{"compound": "CaMgAgN", "space_group": "F-43m", "method": "DFT (PBEsol)", "mean atomic volume [Å³/atom]": 17}
{"compound": "K4ZnAsP", "space_group": "R3m, #160", "method": "DFT (r2SCAN)", "effective mass of electrons [mₑ]": 0.28}
{"compound": "WNbCN", "space_group": "R3m, #160", "method": "DFT (LDA)", "D(E) averaged from about 0.2 eV below to about 0.2 eV above EF [states/eV per atom]": 0.367, "Fermi velocity averaged over the Fermi surface [10⁵ m/s]": 5.979}
{"compound": "RbGaO2", "space_group": "Fd-3m, #227", "system": "-2% biaxial strain in the (001) plane", "method": "DFT (PBEsol)", "remark": "doubtful", "lattice strain perpendicular to the (001) planes [%]": 3.375}
{"compound": "Rb3PdFeO4", "space_group": "Cmcm, #63", "method": "PBE+U", "computed gap between occupied and unoccupied bands at the sampled k-points (may overestimate the band gap, reported as 0 below 0.1 eV) [eV]": 0.69}
{"compound": "C14 TiZn2", "space_group": "P63/mmc", "system": "-1.5% biaxial strain in the (0001) plane", "method": "BLYP", "mean atomic volume [Å³/atom]": 15, "observed": "unstrained TiZn2 (P63/mmc): volume = 15.19 Å³/atom (diffraction)"}
{"compound": "Ag2TaNbO6", "space_group": "R3", "system": "-2% biaxial strain in the (0001) plane", "method": "HSE06@PBE", "computed Eg [eV]": 3.4}
{"compound": "CuNbO3", "space_group": "R-3c", "method": "DFT (r2SCAN)", "lattice constant a [Å]": 5.184, "unit-cell parameter c [Å]": 14.22, "ρ [g/cm^3]": 6.155, "nearest-neighbor distance averaged over all atoms [Å]": 1.983, "minimum nearest-neighbour distance for Cu [Å]": 1.978}